Simulation summary

Compound  Symmetry  Case  lab value  Method  Remark  Result
half-Heusler ZrNiGe  -  -  -  PBEsol+DMFT  -  calculated E_g 0.64 eV
CaTl2Br4  C2/m, #12  (100) surface, film thickness 18.3 Å  -  r2SCAN-L  doubtful: it includes the strain energy of another functional's geometry  γ_surf 0.10 J/m^2
Hf2WSi3C6  P3m1  Ga substituting for Si (site 2 of 3), 1 in 9  -  PBEsol  -  density of states within about 0.4 eV of the Fermi energy 0.211 states/eV per atom
SrLaGa2  P21/m  -  -  HSE06  -  calculated E_g 0.00 eV
Mg3CdCu6Si2  P3m1, #156  -  -  HSE06  doubtful: it includes the strain energy of another functional's geometry  formation energy per atom -0.19 eV per atom
Mg3Y3IrAgCu  P3, #143  neutral Ir on the Mg site, supercell of 27 atoms  -  PBEsol  -  density of states within about 0.4 eV of the Fermi energy 0.708 states/eV per atom
Mg5Zn  P4/mmm  (110) surface, 6.7 Å film  -  LDA  -  density of states within about 0.2 eV of the Fermi energy 0.480 states/eV per atom
α-NbPt3  -  -  a = 4.564, b = 5.534 Å (cell quoted from ICSD 645212, on the paper's own axes)  r2SCAN  -  a-axis length 4.590 Å; lattice parameter b 5.569 Å; c 4.895 Å; volumetric mass density 18.00 g/cm^3; mean nearest-neighbour distance 2.778 Å; shortest nearest-neighbor distance 2.774 Å
TaMoS4  P-6m2, #187  -  -  r2SCAN+D3(BJ)  -  density of states within about 0.4 eV of the Fermi energy 0.335 states/eV per atom
Y2Cr2CSi2  C2/m, #12  Sb atom occupying a Si lattice site, 1 of 8 replaced  -  PBEsol  -  density of states within about 0.4 eV of the Fermi energy 0.543 states/eV per atom
WRh2Co  Ama2, #40  -  -  HSE06  -  total magnetic moment per atom 0.38 μB/atom
Ge8S3Se5  P1, #1  neutral S on the Se site (site 3 of 4), supercell of 32 atoms  -  r2SCAN+rVV10  -  calculated largest E_g near the Fermi energy 1.202 eV; calculated highest occupied to lowest unoccupied eigenvalue gap 1.202 eV